Simulation summary

[GGA-PBEsol] monoclinic Ti2NiAl5 [P2, no. 3]: average volume per atom = 15.0 A^3/atom
[GGA-PBE] BiFe2AlO6 [R3]: average volume per atom = 11.3 A^3/atom
[r²SCAN] trigonal Al2InGa3As6 [P31m, no. 157]: average volume per atom = 23.7 A^3/atom
[PBE+U] Rb2KFe2O4 [Cmcm]: average volume per atom = 19.7 A^3/atom
[RPBE+D3] tetragonal Hg2SSe [P-4m2, no. 115]: average volume per atom = 28.2 A^3/atom
[PBE+D3(BJ)-ATM+SOC] rhombohedral sodium niobium oxide [R3m, no. 160], -1.5% (0001) biaxial strain: average volume per atom = 12.3 A^3/atom [observed: unstrained NaNbO3 (Pbcm): volume = 11.88 Å³/atom (diffraction)]
[MACE-MPA-0 (machine-learned potential)] tetragonal La2CoCuSb4 [P-4m2, no. 115], -0.75% (001) biaxial strain: average volume per atom = 24.8 A^3/atom
[PW91] rhombohedral Hg2AsBr [R3m, no. 160]: average volume per atom = 31.1 A^3/atom
[GGA-PBEsol] Li3Ag2F5 [Immm]: average volume per atom = 10.5 A^3/atom
[rev-vdW-DF2] orthorhombic AlB2N3 [Fmm2, no. 42]: average volume per atom = 10.9 A^3/atom
[rev-vdW-DF2] trigonal GeBiSb3S7 [P3m1, no. 156]: average volume per atom = 23.9 A^3/atom
[GGA-PBEsol] VW3 [Cmmm], +0.5% biaxial strain in the (001) plane: average volume per atom = 15.1 A^3/atom
[rev-vdW-DF2] MnGeSSe [Pmn21]: average volume per atom = 19.8 A^3/atom
[bond-order (force field)] zincblende gallium(III) arsenide, -1% (001) biaxial strain: average volume per atom = 22.5 A^3/atom [observed: unstrained GaAs (F-43m): volume = 22.59 Å³/atom (diffraction)]
[PET-OMAD-S (machine-learned potential)] tetragonal barium titanium oxide [P4mm, no. 99], external pressure of 2 GPa: average volume per atom = 12.5 A^3/atom [observed: BaTiO3 (P4mm) at ambient pressure: volume = 12.85 Å³/atom (diffraction)]
[GGA-PBE] tetragonal Fe4Hf4Ge7 [I4/mmm, no. 139]: average volume per atom = 15.3 A^3/atom